First-principles data

## In3BN4 (Pm)
PBE0 results
computed Eg (direct): 1.789 eV

## BaMg2Bi2 (P-3m1)
GW (G0W0 from PBE) results
computed Eg (direct): 1.193 eV

## KLiTa2O6 (R3), +3% [0001] uniaxial strain, lateral dimensions fixed
HSE06@PBE results
computed Eg (direct): 4.513 eV

## h-BN (P6_3/mmc), under 3 GPa pressure
DFT (LDA) results
computed Eg (direct): 3.140 eV
observed: BN (hexagonal (layered), P63/mmc): smallest direct gap 6.42 eV (film, 300 K, photocurrent excitation spectroscopy)